Computed values

Calculations on Cd2Zn3O5 (R3m) with r2SCAN yield a V/N of 13 Å³ per atom. With SOGGA, we obtain for ordered In$_{0.8}$Al$_{0.2}$P$_{0.2}$Sb$_{0.8}$ (R3m, #160) a V/N of 31 Å³ per atom. With PBEsol, we obtain for Ir$_{2}$PdCd$_{3}$ (Cmmm, #65) a V/N of 16 Å³ per atom. With LDA, we obtain for Cr2MoVN4 (P3m1) a V/N of 8 Å³ per atom. With HSE06, we obtain for Sc$_{2}$Ga (I4/mmm, #139) a V/N of 21 Å³ per atom. As measured, SiH3I (P21/c) at ambient pressure has a volume of 19.59 Å³/atom (diffraction). With rVV10, we obtain for SiH3I (Pmn21) (at 3 GPa) a V/N of 16 Å³ per atom. Calculations on Ba$_{2}$TiSnO$_{6}$ (Fm$\bar{3}$m, #225) with MS2 yield a V/N of 13 Å³ per atom. In experiments on Rb2O (Fm-3m), the volume is 25.52 Å³/atom (diffraction). Calculations on antifluorite Rb$_{2}$O with MACE-MPA-0 (machine-learned potential) yield a V/N of 26 Å³ per atom.